1. Ir5ZrSc4 [P4/mmm, no. 123]: DFT (r2SCAN) wavelength (dip in reflectance) 410 nm, reflectance (dip in reflectance) 35 %
2. HgAgAt2 [P-1, no. 2]: r2SCAN+rVV10 electrons per atom (filled shells, Ag 4d) 9.9, band centre from the valence band top (filled shells, Ag 4d) -3.46 eV, electrons per atom (filled shells, Hg 5d) 10, band centre from the valence band top (filled shells, Hg 5d) -6.47 eV, electrons per atom (filled shells, At 6p) 5.4, band centre from the valence band top (filled shells, At 6p) -2.01 eV
3. FeBiO3 [C2/m, no. 12]: r2SCAN+U volume 12 Å³ per atom [experiment: FeBiO3 (R3c): volume 12.48 Å³/atom (diffraction)]
4. C20H10F8O4 [P-1, no. 2]: r2SCAN+rVV10 shifted to the HSE06 gap refractive index at long wavelengths 1.75, electronic permittivity 3.07, refractive index at 589 nm 1.82, birefringence at long wavelengths 0.242, birefringence at 589 nm 0.318, Abbe number 12